DFT results

CuCd (Pm-3m); DFT (r2SCAN); density 9.32 g/cm^3; decomposition energy (negative if stable) 67 meV atom⁻¹; cohesive energy of the solid 2.43 eV atom⁻¹; density of states at the Fermi level 0.25 per eV per atom
rhombohedral TiTaCN (R3m); DFT (r2SCAN); density 10.22 g/cm^3; cohesive energy of the solid 7.51 eV atom⁻¹; density of states at the Fermi level 0.377 per eV per atom
BrCl (P31); HSE06+D3; calculated E_g (direct) 2.91 eV; density 3.15 g/cm^3; decomposition energy (negative if stable) 15 meV atom⁻¹
La3AlO (Pm-3m); DFT (PBEsol); logarithmic average phonon frequency ω_log 13.5 meV; electron–phonon coupling constant times mean square phonon energy 97 meV²
tetragonal La2MgSi2 (P4/mbm); r2SCAN+rVV10; signed spin polarisation of the current (majority +, minority −) 0.0 %; Fermi velocity (RMS average) 3.81 10⁵ m/s; smallest principal plasma frequency 2.31 eV; electron mean free path–resistivity product λρ_0 35.3 10⁻¹⁶ Ω m²; product of bulk resistivity and mean free path along the most favourable axis 32.3 10⁻¹⁶ Ω m²; resistivity–mean free path product along the least favorable axis 37.1 10⁻¹⁶ Ω m²
wurtzite-stannite copper cadmium germanium sulfide; r2SCAN+rVV10 (remark: without LO-TO splitting); highest optical phonon frequency at Γ 394 cm^-1 [measured: highest zone-centre phonon = 388 cm⁻¹ (powder, 295 K, micro-Raman)]
monoclinic RaAc2Te3S3 (C2/m); r2SCAN+rVV10; optical transmission window width above the lowest-energy plasmon 0.43 eV; width of the photon-energy range with indefinite permittivity 2.22 eV; chroma C* 57; L* value 80; a* (CIE 1976 L*a*b*) -7; CIE 1976 colour parameter b* 57
Ba2Ge3AsF2 (P4mm); DFT (PBEsol); density 5.75 g/cm^3; density of states at the Fermi level 0.25 per eV per atom